Simulation summary

Formula; Symmetry; System; Method; Remark; Result; experiment
CaMgFeH6; F-43m; -0.75% biaxial strain in the (110) plane; HSEsol; -; theoretical smallest direct gap 3.919 eV; -
AuCuSn₂; #187; -; PBEsol; -; density of states within about 0.2 eV of the Fermi level 0.338 states/eV per atom; -
WS3; P4/ncc; -; r2SCAN; doubtful: it includes the strain energy of another functional's geometry; energy relative to the P6/mmm structure -324.8 meV/atom; -
MoV₃Se₈; #12; -0.8% (001) biaxial strain; PBEsol; -; "density of states within about 0.4 eV of the Fermi level 0.611 states/eV per atom; spin polarisation near the Fermi level 2.05 %; largest spin moment on one atom 1.092 μB; energy relative to the unstrained cell 1.490 meV/atom; mean in-plane stress, positive in tension -1.466 GPa"; -
GeSi2N4; R3m; +1.5% uniaxial strain along [0001]; PBE; -; static dielectric constant 14.1; -
EuTe (europium telluride); #225; uniaxial strain ε = -2% along [111]; PET-OMat-S (machine-learned potential); -; volume 34.9 Å³ per atom; unstrained EuTe (Fm-3m): volume = 35.68 Å³/atom (diffraction)
AlScO₃; #156; -; rSCAN; doubtful; hole mass (harmonic mean over directions) 1.584 m_e; -
Mg4S2SeTe; P3m1; -; PBE; -; "lowest optical phonon at the zone centre (negative if imaginary) 37.00 cm⁻¹; mean electronic relative permittivity 4.664; long-wavelength refractive index (mean over directions) 2.160"; -
In₂PBr; -; ultrathin sheet, +1.2% equibiaxial in-plane strain; PBE; doubtful: the k-points may have missed a band edge, or a crossing of bands; theoretical band gap 0.23 eV; -
NaMnSbO₄; #95; -; PBE+U; -; volume 13.2 Å³ per atom; -
SnSiC₂; #115; -0.5% (100) biaxial strain; PBEsol; -; "energy relative to the unstrained cell 0.879 meV/atom; mean in-plane stress, positive in tension -2.100 GPa"; -
TaNb2WO8; P-1; -; vdW-DF2; -; density of states within about 0.4 eV of the Fermi level 0.451 states/eV per atom; -
Mg3Zn4O7; R3m; -; rigid-ion Morse (force field); -; lowest optical phonon at the zone centre (negative if imaginary) 43.64 cm⁻¹; -
YGa2; P6/mmm; -; LAK; -; theoretical band gap 0.00 eV; band gap = 0 eV (C32, a metal, no gap)
GaAl₂P₂As; #156; -; PBE; -; "lattice constant a 3.946 Å; lattice constant c 9.673 Å; density 3.317 g/cm³; mean distance to the nearest neighbour 2.398 Å"; -
BaCaSn₂O₆; #38; -; PBEsol; -; volume 13.6 Å³ per atom; -